{"formula": "Ba2OBr2", "sg": "Cmmm, #65", "xc": "SevenNet-0 (machine-learned potential)", "Hill-averaged shear modulus GH [GPa]": 12.38, "Hill-averaged Young's modulus [GPa]": 32.74, "Poisson's ratio (Hill)": 0.322, "speed of sound (longitudinal, polycrystalline) [km/s]": 3.166, "vt (polycrystal) [km/s]": 1.622, "Debye characteristic temperature from elastic data [K]": 170.8}
{"formula": "MnNi2Co", "sg": "P3m1, #156", "xc": "MEAM (force field)", "Hill-averaged shear modulus GH [GPa]": 74.91, "Hill-averaged Young's modulus [GPa]": 197.6, "elastic stiffness coefficient c11 [GPa]": 295.4, "elastic stiffness coefficient c12 [GPa]": 137.2, "elastic stiffness coefficient c13 [GPa]": 117.5, "elastic stiffness coefficient c33 [GPa]": 303.6}
{"formula": "MnCoNi2B4", "sg": "Pm, #6", "xc": "SevenNet-l3i5 (machine-learned potential)", "Hill-averaged shear modulus GH [GPa]": 91.39, "Hill-averaged Young's modulus [GPa]": 247.2, "Poisson's ratio (Hill)": 0.352, "speed of sound (longitudinal, polycrystalline) [km/s]": 7.560, "vt (polycrystal) [km/s]": 3.611, "Debye characteristic temperature from elastic data [K]": 601.3}
{"formula": "ε-FeSi-type NiSi", "xc": "PET-MAD-S 1.6 (machine-learned potential)", "Hill-averaged shear modulus GH [GPa]": 17.20, "Hill-averaged Young's modulus [GPa]": 49.85, "elastic stiffness coefficient c11 [GPa]": 177.1, "elastic stiffness coefficient c12 [GPa]": 157.3, "elastic stiffness coefficient c44 [GPa]": 24.96, "Poisson's ratio (Hill)": 0.449, "experiment": "NiSi (Pnma): Young's modulus 132 GPa (average in polycrystalline thin film)"}
{"formula": "ScAl3O6", "sg": "R3", "xc": "MACE-MPA-0+D3(BJ) (machine-learned potential)", "Hill-averaged shear modulus GH [GPa]": 116.8, "Hill-averaged Young's modulus [GPa]": 295.9, "elastic stiffness coefficient c11 [GPa]": 406.2, "elastic stiffness coefficient c12 [GPa]": 165.6, "elastic stiffness coefficient c13 [GPa]": 114.0, "elastic stiffness coefficient c33 [GPa]": 330.1}
{"formula": "ordered Mg0.75Zn0.25O", "sg": "R-3m, #166", "xc": "rigid-ion Morse (force field)", "Hill-averaged shear modulus GH [GPa]": 103.6, "Hill-averaged Young's modulus [GPa]": 259.2, "elastic stiffness coefficient c11 [GPa]": 314.4, "elastic stiffness coefficient c12 [GPa]": 105.5, "elastic stiffness coefficient c13 [GPa]": 100.5, "elastic stiffness coefficient c33 [GPa]": 319.6}
{"formula": "zincblende MgSe", "sg": "F-43m, #216", "xc": "MACE-MPA-0 (machine-learned potential)", "Hill-averaged shear modulus GH [GPa]": 19.03, "Hill-averaged Young's modulus [GPa]": 50.64, "elastic stiffness coefficient c11 [GPa]": 65.10, "elastic stiffness coefficient c12 [GPa]": 42.09, "elastic stiffness coefficient c44 [GPa]": 26.67}
{"formula": "rutile GeO2", "sg": "P42/mnm, #136", "xc": "r2SCAN meta-GGA", "Hill-averaged shear modulus GH [GPa]": 150.5, "Hill-averaged Young's modulus [GPa]": 380.9, "elastic stiffness coefficient c11 [GPa]": 345.3, "elastic stiffness coefficient c12 [GPa]": 209.4, "elastic stiffness coefficient c13 [GPa]": 193.2, "experiment": "shear modulus 150.8 GPa (rutile structure, 298 K, isotropic average), Young's modulus 378 GPa (tetragonal, isotropic average), C11 337.2 GPa (rutile structure, 298 K), C12 188.2 GPa (single crystal, ultrasonics), C13 187.4 GPa (single crystal, ultrasonics)"}
{"formula": "Bi3Fe3S8", "sg": "R-3m, #166", "xc": "MACE-MPA-0 (machine-learned potential)", "Hill-averaged shear modulus GH [GPa]": 24.91, "Hill-averaged Young's modulus [GPa]": 64.36, "elastic stiffness coefficient c11 [GPa]": 76.42, "elastic stiffness coefficient c12 [GPa]": 27.01, "elastic stiffness coefficient c13 [GPa]": 40.20, "elastic stiffness coefficient c33 [GPa]": 109.2}
{"formula": "wurtzite InAs", "xc": "GGA-PBEsol", "remark": "doubtful", "Hill-averaged shear modulus GH [GPa]": 24.21, "Hill-averaged Young's modulus [GPa]": 63.40, "elastic stiffness coefficient c11 [GPa]": 90.05, "elastic stiffness coefficient c12 [GPa]": 44.62, "elastic stiffness coefficient c13 [GPa]": 30.53, "elastic stiffness coefficient c33 [GPa]": 107.3, "experiment": "InAs (F-43m): shear modulus 28 GPa, Young's modulus 74 GPa"}
{"formula": "KNaHI", "sg": "P4mm", "xc": "SevenNet-l3i5+D3(BJ) (machine-learned potential)", "Hill-averaged shear modulus GH [GPa]": 5.24, "Hill-averaged Young's modulus [GPa]": 13.90, "elastic stiffness coefficient c11 [GPa]": 32.54, "elastic stiffness coefficient c12 [GPa]": 8.58, "elastic stiffness coefficient c13 [GPa]": 5.10, "elastic stiffness coefficient c33 [GPa]": 21.08}
{"formula": "ordered W0.5Mo0.5Te2", "sg": "P-6m2, #187", "xc": "rev-vdW-DF2", "Hill-averaged shear modulus GH [GPa]": 26.09, "Hill-averaged Young's modulus [GPa]": 63.96, "elastic stiffness coefficient c11 [GPa]": 125.8, "elastic stiffness coefficient c12 [GPa]": 32.41, "elastic stiffness coefficient c13 [GPa]": 11.50}
{"formula": "NbW6", "sg": "Fmmm, #69", "xc": "PET-OMat-S (machine-learned potential)", "Hill-averaged shear modulus GH [GPa]": 121.2, "Hill-averaged Young's modulus [GPa]": 317.0, "Poisson's ratio (Hill)": 0.308, "speed of sound (longitudinal, polycrystalline) [km/s]": 5.027, "vt (polycrystal) [km/s]": 2.649, "Debye characteristic temperature from elastic data [K]": 346.9}
{"formula": "WZrN2", "sg": "P63/mmc, #194", "xc": "PET-OMat-S (machine-learned potential)", "Hill-averaged shear modulus GH [GPa]": 179.3, "Hill-averaged Young's modulus [GPa]": 446.9, "elastic stiffness coefficient c11 [GPa]": 485.7, "elastic stiffness coefficient c12 [GPa]": 170.7, "elastic stiffness coefficient c13 [GPa]": 179.9, "elastic stiffness coefficient c33 [GPa]": 633.0}
{"formula": "BP", "sg": "P-6m2, #187", "xc": "r2SCAN+rVV10", "Hill-averaged shear modulus GH [GPa]": 46.92, "Hill-averaged Young's modulus [GPa]": 115.4, "elastic stiffness coefficient c11 [GPa]": 416.6, "elastic stiffness coefficient c12 [GPa]": 110.6, "elastic stiffness coefficient c13 [GPa]": -1.14, "experiment": "BP (F-43m): shear modulus 157 GPa (polycrystal, derived from nanoindentation modulus and X-ray bulk modulus), Young's modulus 324 GPa"}
{"formula": "Pd", "xc": "CHGNet 0.3.0 (machine-learned potential)", "Hill-averaged shear modulus GH [GPa]": 30.66, "Hill-averaged Young's modulus [GPa]": 86.49, "elastic stiffness coefficient c11 [GPa]": 183.1, "elastic stiffness coefficient c12 [GPa]": 150.3, "elastic stiffness coefficient c44 [GPa]": 46.64, "Poisson's ratio (Hill)": 0.411, "experiment": "shear modulus 44 GPa (ultrasonic pulse-echo overlap), Young's modulus 117 GPa (99.5% purity), C11 227.1 GPa (fcc, 298 K), C12 176.1 GPa (0 K, low-temperature limit), C44 72 GPa (fcc, 300 K), Poisson's ratio 0.393 (polycrystal, 291 K, pure, cast)"}
{"formula": "AlSb", "xc": "MACE-MPA-0 (machine-learned potential)", "Hill-averaged shear modulus GH [GPa]": 25.01, "Hill-averaged Young's modulus [GPa]": 64.94, "elastic stiffness coefficient c11 [GPa]": 76.27, "elastic stiffness coefficient c12 [GPa]": 42.36, "elastic stiffness coefficient c44 [GPa]": 32.45, "Poisson's ratio (Hill)": 0.298, "experiment": "shear modulus 32.5 GPa (isotropic average), Young's modulus 79.4 GPa (zincblende, isotropic polycrystal average), C11 89.39 GPa (sphalerite, 300 K, ultrasonic wave propagation), C12 44.2 GPa (ZnS type, single crystal, adiabatic), C44 41.55 GPa (sphalerite, 300 K, ultrasonic wave propagation), Poisson's ratio 0.268 (isotropic average of measured elastic constants)"}
{"formula": "TaCo", "sg": "Pm-3m", "xc": "PET-OMat-S (machine-learned potential)", "remark": "not the ground state", "Hill-averaged shear modulus GH [GPa]": 49.36, "Hill-averaged Young's modulus [GPa]": 136.6, "elastic stiffness coefficient c11 [GPa]": 234.8, "elastic stiffness coefficient c12 [GPa]": 175.3, "elastic stiffness coefficient c44 [GPa]": 69.33, "Poisson's ratio (Hill)": 0.383}
{"formula": "In4GaAlN6", "sg": "P3m1, #156", "xc": "GGA-PBEsol", "Hill-averaged shear modulus GH [GPa]": 63.01, "Hill-averaged Young's modulus [GPa]": 165.8, "elastic stiffness coefficient c11 [GPa]": 235.4, "elastic stiffness coefficient c12 [GPa]": 106.8, "elastic stiffness coefficient c13 [GPa]": 97.84, "elastic stiffness coefficient c33 [GPa]": 276.5}
{"formula": "Mn2Ni", "sg": "I4/mmm", "xc": "PET-OMat-S (machine-learned potential)", "remark": "not the ground state", "Hill-averaged shear modulus GH [GPa]": 57.62, "Hill-averaged Young's modulus [GPa]": 147.6, "elastic stiffness coefficient c11 [GPa]": 203.3, "elastic stiffness coefficient c12 [GPa]": 11.84, "elastic stiffness coefficient c13 [GPa]": 99.69, "elastic stiffness coefficient c33 [GPa]": 228.6}
{"formula": "ScSbSe2Te", "sg": "R3m, #160", "xc": "PET-MAD-S 1.6+D3(BJ) (machine-learned potential)", "Hill-averaged shear modulus GH [GPa]": 25.93, "Hill-averaged Young's modulus [GPa]": 63.92, "elastic stiffness coefficient c11 [GPa]": 87.62, "elastic stiffness coefficient c12 [GPa]": 21.61, "elastic stiffness coefficient c13 [GPa]": 21.99, "elastic stiffness coefficient c33 [GPa]": 58.15}
{"formula": "GaSb", "xc": "GGA-PBE", "Hill-averaged shear modulus GH [GPa]": 28.23, "Hill-averaged Young's modulus [GPa]": 69.98, "elastic stiffness coefficient c11 [GPa]": 71.67, "elastic stiffness coefficient c12 [GPa]": 31.35, "elastic stiffness coefficient c44 [GPa]": 35.37, "Poisson's ratio (Hill)": 0.240, "experiment": "shear modulus 34.2 GPa (isotropic average of measured elastic constants), Young's modulus 88 GPa (zincblende, isotropic polycrystal average), C11 88.39 GPa (single crystal, 298 K), C12 40.23 GPa (single crystal, 300 K), C44 43.3 GPa (cubic, 298 K), Poisson's ratio 0.3 (sphalerite)"}
{"formula": "Ca2MgPdCd", "sg": "Imm2", "xc": "PET-OMat-S (machine-learned potential)", "Hill-averaged shear modulus GH [GPa]": 14.20, "Hill-averaged Young's modulus [GPa]": 38.11}
{"formula": "Ti2W2AlC3", "sg": "P3m1, #156", "xc": "PET-OMat-S (machine-learned potential)", "Hill-averaged shear modulus GH [GPa]": 136.6, "Hill-averaged Young's modulus [GPa]": 336.6, "elastic stiffness coefficient c11 [GPa]": 396.6, "elastic stiffness coefficient c12 [GPa]": 123.1, "elastic stiffness coefficient c13 [GPa]": 122.2, "elastic stiffness coefficient c33 [GPa]": 357.6}